When Ni (Fm-3m) is measured, the volume is 10.94 Å³/atom (diffraction). With DFT-LDA, we obtain for Ni a volume of 10.0 Å³ per atom.
Calculations on TaNbAsP [Imm2] (+3% uniaxial strain along [100]) with PET-MAD-S 1.6 (machine-learned potential) yield a volume of 16.9 Å³ per atom.
Calculations on MgCd$_{2}$PAs [P3m1] (+2.4% uniaxial strain along [11-20]) with SCAN yield a volume of 21.4 Å³ per atom.
With SevenNet-0 (machine-learned potential), we obtain for Ca$_{2}$LuTaO$_{6}$ [P4/mmm] a volume of 14.0 Å³ per atom.